ZrSiC₂ [P6₃mc] was studied in SCAN, where its calculated energy gap equals 1.00 eV. Hf₃ZrO₈ [Amm2] (+3% biaxial strain in the (001) plane, other dimensions held) was studied in DFT-PBEsol, where its calculated energy gap equals 3.87 eV. Within DFT-PBEsol, Zn₂Ge₂As₃P [C2] is found to have a calculated energy gap of 0.46 eV. Within DFT-PBEsol, FeCo₄Cu₃ [Pmmm] (+1% biaxial strain in the (100) plane) is found to have a calculated energy gap of 0.00 eV. Within DFT-r2SCAN, MoO₃ [P-42₁m] is found to have a calculated energy gap of 1.47 eV. When MoO3 (orthorhombic alpha-MoO3, Pnma) is measured, the band gap is 3.2 eV. Within B3PW91, GdKSe2 [R-3m] (on the lattice of GdTlSe2) is found to have a calculated energy gap of 2.87 eV. Within DFT-HSE06, Lu₂S₂Te [Immm] is found to have a calculated energy gap of 2.53 eV. Within DFT (LDA), Hg₃SeTe₂ [Cm] (Cm order) is found to have a calculated energy gap of 0.00 eV.